formula, symmetry, case, method, remark, result, experimental value
Fe3Si2O8, P21/c, -, r2SCAN+U, -, gap slope with pressure -3.5 meV/GPa; calculated gap slope with log volume 0.44 eV; calculated least direct gap slope with log volume 0.32 eV; log moment slope with log volume 0.09; hydrostatic bulk modulus 125 GPa, -
Ba5CaMg4, "P4/mmm, #123", -, r²SCAN, -, "electrons per atom (filled shells, Ba 5p) 6.0; band centre from the Fermi level (filled shells, Ba 5p) -14.29 eV", -
ScFeRh2Sb2, "Pmn2_1, #31", -, r²SCAN, -, resistivity times mean free path along worst axis 73.3 ×10⁻¹⁶ Ω m²; spin polarisation of current 92 %, -
Ba2Cu2Te2S, "C2/m, #12", -, r2SCAN+rVV10, -, shear modulus 22.8 GPa; Young's modulus 58.8 GPa; Poisson ratio 0.29; density 6.01 g/cm³; hydrostatic bulk modulus 46.3 GPa; universal anisotropy index 0.76, -
WZ aluminum arsenide, -, -, HSE06, -, calculated least direct gap 2.53 eV; calculated band gap with spin-orbit coupling 2.29 eV; calculated least direct gap with spin-orbit coupling 2.42 eV, "AlAs (F-43m): smallest direct gap = 3.0 eV (approximate); AlAs (zinc blende, F-43m): band gap = 2.1 eV (photoresponse of surface barrier contact)"
Ta3SnC2, "P6_3/mmc, #194", -, r²SCAN, -, states at the Fermi level per eV per atom of its element (Ta 5d) 0.54; states at the Fermi level per eV per atom of its element (Sn 5s) 0.081; states at the Fermi level per eV per atom of its element (Sn 5p) 0.19; states at the Fermi level per eV per atom of its element (C 2p) 0.094, -
CrSbF10, "P2_1/c, #14", 121Sb Mössbauer resonance, r2SCAN+rVV10, -, mean isomer shift against InSb 9.58 mm/s, -
LaIrC, "P4_2/mmc, #131", -, r²SCAN, "metallic, and in good metals electrons carry most of the heat", bulk over shear modulus 3.01; longitudinal sound speed 4.56 km/s; transverse sound speed 2.19 km/s; mean sound speed 2.46 km/s; Debye temperature 274 K; minimum lattice thermal conductivity 0.69 W/(m K), -
Mg3Ti2VN6, "P-1, #2", -, HSE06, -, calculated band gap 1.39 eV, -
La2Au4Ga3Ge, "P-4m2, #115", -, r²SCAN, -, mean Bader basin volume (La) 22.5 Å³; mean Bader basin volume (Au) 24.8 Å³; mean Bader basin volume (Ga) 15.6 Å³; mean Bader basin volume (Ge) 18.0 Å³, -
Pt4InBi12, Im-3, -, r2SCAN+rVV10, -, formation energy -0.16 eV per atom, -
Rb4Pa3UO12, Im-3m, -, r²SCAN, -, nearest neighbours (U–O) 2.17 Å; nearest neighbours (Pa–O) 2.18 Å; nearest neighbours (Rb–O) 3.09 Å, -